{"formula": "ceria (cerium dioxide)", "case": "under biaxial strain of +2% in the (001) plane", "experimental value": "unstrained CeO2 (cubic fluorite, Fm-3m): smallest direct gap 3.27 eV (powder, UV-vis absorption)", "xc": "EV93", "theoretical direct band gap [eV]": 1.874}
{"formula": "ZnSc4Zr", "sg": "P4/mmm", "xc": "DFT (r2SCAN)", "theoretical band gap E_g [eV]": 0.0}
{"formula": "boron nitride", "sg": "F-43m", "case": "under +1.5% shear between [110] and [001]", "xc": "PET-OMat-S+D3(BJ) (machine-learned potential)", "strain-induced change in total energy [meV atom⁻¹]": 1.571, "τ [GPa]": 6.104}
{"formula": "GaAl3N4", "sg": "P3m1", "case": "-0.75% [0001] uniaxial strain", "xc": "DFT (PBEsol)", "average volume per atom [Å³/atom]": 11}
{"formula": "Cu2Pt", "sg": "Cmcm", "xc": "PET-OMat-S (machine-learned potential)", "average volume per atom [Å³/atom]": 13}
{"formula": "MgSc2CSn", "sg": "P4/mmm", "xc": "BEEF-vdW", "formation energy per atom [eV atom⁻¹]": -0.6}
{"formula": "Pb4Se3Te", "sg": "R-3m", "xc": "PET-MAD-S 1.6 (machine-learned potential)", "wavenumber of the lowest-lying optical phonon at the Brillouin zone centre (negative if imaginary) [cm⁻¹]": 31.37}
{"formula": "In4GaP4Bi", "sg": "Imm2", "xc": "SOGGA", "formation energy per atom [eV atom⁻¹]": -0.1}
{"formula": "InGa3AlAs2Sb3", "sg": "Cm", "xc": "hybrid DFT (HSE06)", "theoretical band gap E_g [eV]": 0.8}
{"formula": "GeSi6C", "sg": "R3m", "xc": "BEEF-vdW", "average volume per atom [Å³/atom]": 18}
{"formula": "AgZn2AlTe4", "sg": "I-42m", "case": "at 1.5 GPa", "xc": "PET-MAD-S 1.6+D3(BJ) (machine-learned potential)", "remark": "without LO-TO splitting", "highest optical phonon frequency at Γ [cm⁻¹]": 325}
{"formula": "Mo4AlSnC2", "sg": "P-6m2", "xc": "PET-OMAD-S (machine-learned potential)", "elastic stiffness c44 [GPa]": 43.39, "ν (Hill average)": 0.357, "longitudinal sound speed in the polycrystalline material [km/s]": 5.453, "transverse elastic wave velocity in the polycrystal [km/s]": 2.570, "Debye temperature Θ_D from the average sound velocity [K]": 359.0}
{"formula": "BiYF6", "sg": "Fm-3m", "xc": "DFT (r2SCAN)", "density [g/cc]": 3.904, "avg. NN distance r_NN [Å]": 2.187, "a-axis lattice constant [Å]": 8.882, "mean bond length between the Y site and its 6 nearest neighbours [Å]": 2.176}
{"formula": "Ga2AlNP2", "sg": "Imm2", "case": "under biaxial strain of -3% in the (001) plane, other dimensions fixed", "xc": "N12", "strain-induced change in total energy [meV atom⁻¹]": 26.18, "⟨σ_∥⟩ (tension positive) [GPa]": -9.033}
{"formula": "MoNb2W3", "sg": "P4/mmm", "xc": "DFT (PBEsol)", "remark": "without LO-TO splitting", "highest optical phonon frequency at Γ [cm⁻¹]": 259}
{"formula": "Cd2SnPbAs4", "sg": "I-42m", "xc": "DFT (LDA)", "formation energy per atom [eV atom⁻¹]": 0.0}